- YCo2Si2 (I4/mmm): PBEsol volume 14.2 Å³ per atom
- Mn6In2N (P4/mmm): r²SCAN volume 14.9 Å³ per atom
- La3Rh4Ga4 (Immm): PET-OMAD-S (machine-learned potential) (remark: doubtful: it relaxed to a cell whose proportions differ from the given one's by over 8%) volume 20.0 Å³ per atom
- Ti3C2Si (P6_3/mmc), pressure: 6 GPa: PBEsol volume 11.4 Å³ per atom; vs lab value: Ti3C2Si (P63/mmc) at ambient pressure: volume 12.06 Å³/atom (diffraction)
- MgSn2HgSe4 (P2/m): PET-OMat-S (machine-learned potential) volume 25.4 Å³ per atom
- ordered Ga0.5Al0.5Se0.875S0.125 (P3m1), +4.5% (0001) biaxial strain: r2SCAN+D3(BJ) volume 25.8 Å³ per atom
- MoPd2Cu (Fmmm): PBEsol (remark: doubtful: it relaxed to a cell whose proportions differ from the given one's by over 8%) volume 13.9 Å³ per atom
- GeSe2 (I-42d): rVV10 (remark: doubtful: it relaxed to a cell whose proportions differ from the given one's by over 8%) volume 27.7 Å³ per atom
- HfNiAl (P-62m), -1.2% [1-100] uniaxial strain: r²SCAN volume 15.3 Å³ per atom
- ZnO2 (Pa-3), +1.5% [111] uniaxial strain: r²SCAN volume 9.8 Å³ per atom
- Rh4NiAgZn6 (I4/mmm): PBEsol volume 13.2 Å³ per atom
- CsSrBi (P4/nmm), pressure: 3 GPa: LDA volume 40.2 Å³ per atom